Computed values

According to CHGNet 0.3.0 (machine-learned potential), Li2BaCd2Ge2 in R-3m (uniaxial [1-100] strain of -2%) has a volume per atom of 23.6 Å³/atom.
According to PBEsol, TaPt2Al5 in I4/mmm has a volume per atom of 15.2 Å³/atom.
According to HSE06+D3, Ne in Fm-3m (remark: doubtful: two programs disagree under rVV10) has a volume per atom of 18.0 Å³/atom.
According to r2SCAN+D4, C7H7NO3S in P-1 has a calculated band gap Eg of 1.94 eV.
According to HSE06, Ni5Ga3 in Cmmm has a volume per atom of 11.6 Å³/atom. Experiment gives it a volume of 11.92 Å³/atom (diffraction).
At the HSE06 level, wolframite NiWO4 shows a calculated band gap Eg of 3.36 eV. Experiment gives NiWO4 (P2/c) a band gap of 2.97 eV (wolframite).
According to LMBJ, CO2 phase III (at 4 GPa) has a calculated band gap Eg of 9.20 eV.
At the r2SCAN level, Sr2VPtO6 in Fm-3m shows a ΔHf of -2.35 eV atom⁻¹.
According to HSE06, Rb2MgIBr3 in Immm (at 6 GPa) has a calculated minimum vertical band gap of 5.326 eV.
According to HSE06, BaBF5 in Pmn21 has a cell length a of 5.005 Å, a length of lattice vector b of 8.589 Å, a cell length c of 4.519 Å, a theoretical density of 4.156 g/cc, an average nearest-neighbor distance of 1.770 Å and a shortest B–X distance (X in the first shell) of 1.376 Å.
At the PBEsol+SOC level, Cr2PdTe6 in P-31m (at 8 GPa) shows a magnetization M of 0.54 μB per atom.
At the r2SCAN level, a two-dimensional structure of NbMoS4 (biaxial strain ε∥ = +4%) shows an average nearest-neighbor distance of 2.456 Å, an out-of-plane distance between the outermost atoms of 3.022 Å, a shortest S–X distance (X in the first shell) of 2.446 Å and a longest S bond length in the first coordination shell of 2.517 Å.
According to AM05, ZrMnPt2 in I-4m2 (120° spin-spiral state) has a calculated band gap Eg of 0.00 eV.
According to r2SCAN, CoNiGa2 in Pm has a calculated band gap Eg of 0.00 eV.
According to r2SCAN, Co2Cu5Ni5 in C2/m (biaxially strained by +1.5% in the (001) plane, cell otherwise fixed) has a magnetization M of 0.55 μB per atom.
According to PBEsol, SrLiTeF in P4/nmm (remark: without LO-TO splitting) has a maximum zone-center phonon frequency (no LO-TO splitting) of 389 cm^-1.